First-principles data

## LiCu<sub>2</sub>P<sub>2</sub> (I4/mmm)
PBE results
volume: 14.5 Å³/atom
lab value: volume 14.43 Å³/atom (diffraction)

## BaPd<sub>2</sub>Pb<sub>2</sub> (P4/nmm)
PBEsol results
net magnetic moment: 0.00 μB/atom

## CaFe<sub>2</sub>P<sub>2</sub> (I4/mmm)
r2SCAN results
largest atomic moment: 2.21 μB
magnetisation: 0.00 T
size of the spin polarisation at Fermi level: 0.0 %
lead of parallel spins over the best other order: -62 meV per magnetic atom

## PbIn<sub>2</sub>Zr<sub>2</sub>O<sub>4</sub> (P-3m1), wavelength: 633, thickness: 10
PBEsol results
contrast of the reflectance between polarisations at 633 nm: 52 points

## trisodium vanadate (I-42m)
a learned potential, harmonic, on a structure that the potential relaxed and DFT didn't results
lowest optical phonon at Γ (negative if imaginary) by a learned potential: -82 cm⁻¹
highest phonon at Γ without the LO shift by a learned potential: 822 cm⁻¹
lowest phonon among the waves that double the cell (negative if imaginary) by a learned potential: -105 cm⁻¹
most imaginary phonon (negative, or 0 if there is none) by a learned potential: -105 cm⁻¹
top of the phonon spectrum by a learned potential: 905 cm⁻¹

## thallium lead trichloride (R3c)
r²SCAN+rVV10 results
static dielectric constant: 17.7

## RhBe (Pm-3m)
PBEsol results
coherence length without defects: 3753 nm
product of λ and the phonons' mean square energy: 314 meV²
London penetration depth without defects: 26 nm
logarithmic mean energy of the phonons that couple: 22.7 meV

## ordered Sr<sub>0.5</sub>Ca<sub>0.5</sub>I<sub>0.5</sub>Br<sub>1.5</sub> (P2<sub>1</sub>/c)
HSE06 results
computed least direct gap: 5.08 eV
computed band gap with spin-orbit coupling: 4.88 eV

## Tl2SrO2 (R-3m)
optB86b-vdW results
volume: 20.8 Å³/atom

## HoCuS<sub>2</sub> (Pnma)
HSE06 results
remark: 4f levels left out
computed least direct gap: 2.70 eV

## ScRh<sub>4</sub>Be<sub>6</sub> (P-6m2)
a learned potential, harmonic, on a structure that the potential relaxed and DFT didn't results
lowest optical phonon at Γ (negative if imaginary) by a learned potential: -95 cm⁻¹
highest phonon at Γ without the LO shift by a learned potential: 554 cm⁻¹
lowest phonon among the waves that double the cell (negative if imaginary) by a learned potential: -131 cm⁻¹
most imaginary phonon (negative, or 0 if there is none) by a learned potential: -131 cm⁻¹
top of the phonon spectrum by a learned potential: 554 cm⁻¹

## Pb<sub>2</sub>Bi<sub>2</sub>HgSe<sub>5</sub> (R-3m)
r2SCAN results
electronic permittivity: 15.23
lowest optical vibration at Γ: 17 cm⁻¹
highest vibration at Γ, with the longitudinal shift: 168 cm⁻¹
mean Born charge of Pb: 4.33 e
largest principal refractive index: 4.04

## CsAlTe2 (I4/mcm)
r²SCAN+rVV10 results
density: 4.72 g/cm³
energy above competing phases: 20 meV/atom
cohesive energy: 3.36 eV/atom

## Li2AgCd (Fm-3m)
r2SCAN results
formation energy: -0.20 eV/atom

## Sc2WAlC2 (P63/mmc)
r2SCAN results
density: 6.29 g/cm³
energy above competing phases: 36 meV/atom
cohesive energy: 6.32 eV/atom
states at Fermi level: 0.30 per eV per atom

## KBa<sub>4</sub>Nb<sub>3</sub>S<sub>12</sub> (P-1)
r2SCAN results
formation energy: -1.74 eV/atom

## CuScSe<sub>2</sub> (P3m1)
r2SCAN results
density: 5.29 g/cm³
energy above competing phases: 12 meV/atom
cohesive energy: 4.53 eV/atom
lab value: CuScSe2 (trigonal, P-3): density 5.39 g/cm³ (X-ray)

## NaZrMnH<sub>6</sub> (P6<sub>3</sub>mc)
r2SCAN results
net magnetic moment: 0.00 μB/atom

## SrBeSiO<sub>4</sub> (I-4)
HSE06 results
computed band gap: 6.87 eV

## AlBr<sub>2</sub>O<sub>4</sub>(ClO<sub>2</sub>) (P1)
r²SCAN, of the electrons alone, at long wavelengths results
refractive index: 1.663
birefringence: 0.340

## AlB2-type scandium diboride
r2SCAN results
plasma energy in r2SCAN: 5.57 eV
resistivity at 300 K of a square wire 8 nm wide in r2SCAN: 20.0 μΩ cm
phonon-limited resistivity at 77 K by Ziman's formula in r2SCAN: 0.22 μΩ cm
rise of the phonon-limited resistivity with temperature at 300 K in r2SCAN: 0.56 % per K
Drude lifetime of the electrons at 300 K in r2SCAN: 18.1 fs
ratio of the highest to the lowest resistivity by direction: 1.11

## ordered Cd<sub>0.75</sub>Zn<sub>0.25</sub>Te (Pmn2<sub>1</sub>)
HSE06 results
computed band gap: 1.74 eV

## cubic K2LiAlF6 (Fm-3m)
r2SCAN results
computed least direct gap: 8.90 eV

## Rb2LiGaF6 (R-3m)
r2SCAN results
static dielectric constant: 7.1